PET-OMAD-S (machine-learned potential) predicts that Sn7Si [#215] has a volume of 32.7 Å³ per atom. SevenNet-0 (machine-learned potential) gives YInHf2O7 [#5] a volume of 16.0 Å³ per atom. PET-MAD-S 1.6 (machine-learned potential) gives CaMg2Sb2 [P-3m1] a volume of 28.4 Å³ per atom. When it is measured, the volume is 28.51 Å³/atom (diffraction). SevenNet-0 (machine-learned potential) predicts that L12 Ag3In has a volume of 19.0 Å³ per atom. When it is measured, the volume is 17.79 Å³/atom (diffraction). PET-OMat-S (machine-learned potential) predicts that Hg2SeTe [Pmc21] has a volume of 33.8 Å³ per atom. PBE+D3(BJ) predicts that MoWS4 [#12] has a volume of 17.4 Å³ per atom. PET-OMat-S (machine-learned potential) predicts that anatase-type tin dioxide has a volume of 14.2 Å³ per atom. Experimentally, SnO2 (P42/mnm) has a volume of 11.91 Å³/atom (diffraction). GGA-PBEsol gives TiN (titanium nitride) [#71] a volume of 9.3 Å³ per atom. In experiments on TiN (Fm-3m), the volume is 9.49 Å³/atom (diffraction). GGA-PBE predicts that C40 TaSi2 [P6222] has a volume of 14.7 Å³ per atom. When it is measured, the volume is 14.47 Å³/atom (diffraction). PET-MAD-S 1.6 (machine-learned potential) predicts that RbBa3 [#194] has a volume of 70.4 Å³ per atom. vdW-DF predicts that Li2ScBiS4 [#12] has a volume of 21.0 Å³ per atom. GGA-PBEsol gives ZrO2 (zirconia) [#62] a volume of 20.8 Å³ per atom. In the lab, ZrO2 (P21/c) shows a volume of 11.73 Å³/atom (298 K, diffraction). GGA-PBE predicts that LaScO3 (lanthanum scandate) [#167] has a volume of 13.6 Å³ per atom. Experiment gives LaScO3 (Pnma) a volume of 13.31 Å³/atom (diffraction). MACE-MPA-0 (machine-learned potential) gives MnSTe [#29] a volume of 20.5 Å³ per atom. SevenNet-l3i5 (machine-learned potential) gives Sr2Cu3NiAs4 [#21] a volume of 19.1 Å³ per atom. SevenNet-0 (machine-learned potential) predicts that AlNbO4 [Cmmm] has a volume of 10.7 Å³ per atom.